Computed values

| Compound | Space group | Case | Theory | Remark | Result | measured |
|---|---|---|---|---|---|---|
| BaVNiAs₂(100) surface | I-4m2, no. 119 | 5.9 Å thick layer | DFT-PBEsol | - | density of states within about 0.2 eV of the Fermi level 0.732 states/eV per atom; spin polarisation near the Fermi level 39.86 %; largest spin moment on one atom 1.555 μB | - |
| ScHf₅C₆ | - | slab model of the (010) surface, roughly 10 Å in thickness, corresponding to a {110} face of the cubic parent | DFT-PBEsol | - | density of states within about 0.2 eV of the Fermi level 0.378 states/eV per atom | - |
| YRh₂PdGa₄ | R-3m, no. 166 | - | DFT-PBEsol | - | density of states within about 0.2 eV of the Fermi level 0.445 states/eV per atom; shear modulus (Hill average) 43.99 GPa; Young's modulus (Hill average) 118.0 GPa; elastic constant C11 232.9 GPa; elastic constant C12 114.1 GPa; elastic constant C13 81.37 GPa | - |
| RuPtNi₂Al₄(110) surface | P4mm, no. 99 | 6.4 Å thick layer | DFT-PBEsol | - | density of states within about 0.2 eV of the Fermi level 0.458 states/eV per atom | - |
| NiV2Se4 | C2/m | - | DFT-HSE06 | - | density of states within about 0.2 eV of the Fermi level 0.368 states/eV per atom | - |
| AlCu | P2₁/m, no. 11 | - | DFT-HSE06 | - | density of states within about 0.2 eV of the Fermi level 0.217 states/eV per atom; mean Fermi velocity 11.69 10⁵ m/s | - |
| CoNi₂Al₄(0001) surface | R-3m, no. 166 | 12.9 Å thick layer | HISS | - | density of states within about 0.2 eV of the Fermi level 0.119 states/eV per atom | - |
| neptunium monosulfide | Fm-3m, no. 225 | - | DFT-PBEsol | - | density of states within about 0.2 eV of the Fermi level 3.026 states/eV per atom; mean Fermi velocity 1.138 10⁵ m/s; spin polarisation near the Fermi level 78.59 %; largest spin moment on one atom 3.281 μB | ordered moment = 0.7 μB (for Np) |
| WAgCu(110) surface | I4mm, no. 107 | 13.5 Å thick layer | DFT-HSE06 | - | density of states within about 0.2 eV of the Fermi level 0.483 states/eV per atom | - |
| ZrTaC | - | (110) film, about 9 Å thick (on the ordered crystal's own axes), with B for the outermost C | DFT-HSE06 | - | density of states within about 0.2 eV of the Fermi level 0.405 states/eV per atom | - |
| WRu₅(10-10) surface | P-62m, no. 189 | 4.1 Å thick layer | HSE12s | - | density of states within about 0.2 eV of the Fermi level 0.743 states/eV per atom | - |
| Ta2W3Mo2 | - | (10-11) film, about 11 Å thick (on the ordered crystal's own axes), with Nb for the outermost Ta | DFT-r2SCAN | - | density of states within about 0.2 eV of the Fermi level 0.689 states/eV per atom | - |
| CuInGa3 | P21/m | (010) surface, 7.8 Å film | DFT-r2SCAN | - | density of states within about 0.2 eV of the Fermi level 0.359 states/eV per atom | - |
| Pt₂Te(0001) surface | P6₃/mmc, no. 194 | 4.3 Å thick layer | rVV10 | - | density of states within about 0.2 eV of the Fermi level 0.704 states/eV per atom | - |
| Sc₃C(11-20) surface | R-3m, no. 166 | 9.8 Å thick layer | HISS | - | density of states within about 0.2 eV of the Fermi level 0.573 states/eV per atom | - |
| HfTiMoCu | P4mm, no. 99 | - | r2SCAN+SOC | - | density of states within about 0.2 eV of the Fermi level 0.879 states/eV per atom; mean Fermi velocity 3.581 10⁵ m/s | - |
| Au₂AgAl(110) surface | P4/mmm, no. 123 | 8.7 Å thick layer | LDA (VWN) | doubtful | density of states within about 0.2 eV of the Fermi level 0.338 states/eV per atom | - |
| Hf₅C₄N | I4/m, no. 87 | - | DFT-HSE06 | - | density of states within about 0.2 eV of the Fermi level 0.117 states/eV per atom | - |
| Rh5Cu | C2/m | (010) surface, 5.6 Å film | HISS | - | density of states within about 0.2 eV of the Fermi level 0.731 states/eV per atom | - |
| VW4Si3 | I4/mcm | (101) surface, 6.4 Å film | HISS | - | density of states within about 0.2 eV of the Fermi level 0.495 states/eV per atom | - |
| copper(10-11) surface | R-3m, no. 166 | 10.8 Å thick layer | DFT-PBEsol | - | density of states within about 0.2 eV of the Fermi level 0.302 states/eV per atom | - |
| In₂Al(001) surface | C2/c, no. 15 | 13.3 Å thick layer | WC | - | density of states within about 0.2 eV of the Fermi level 0.470 states/eV per atom | - |
| Hf₃Cu₄Si₂(10-10) surface | P-62m, no. 189 | 16.2 Å thick layer | DFT-PBEsol | - | density of states within about 0.2 eV of the Fermi level 0.489 states/eV per atom | - |
| CaY₃Bi₄(110) surface | P2/c, no. 13 | 11.2 Å thick layer | vdW-DF3-opt2 | doubtful | density of states within about 0.2 eV of the Fermi level 0.677 states/eV per atom | - |